DFT results

InGaO3 in R-3, #148 | PBE+D3(BJ) | calculated band gap 1.8 eV [observed: InGaO3 (β-Ga2O3 type, C2/m): band gap 3.3 eV (approximate)]
ZrSn3Se8, two-dimensional (2D) nanosheet | revPBE | electron affinity 5.9 eV
WMoS2Se2 in P-6m2, Cr substituting for Mo, 1 in 4 | GFN1-xTB (tight binding) | calculated widest gap near the Fermi level 0.810 eV | calculated gap between filled and empty levels 0.810 eV [observed: WMoS2Se2 (alloy, P63/mmc): optical gap 1.74 eV (nanostructure, UV-Vis absorbance)]
ordered Ta0.25Nb0.75O2 (010) in Cmmm, #65, thickness t = 7.0 Å | DFT-PBE | density of states within about 0.2 eV of the Fermi level 0.572 states/eV per atom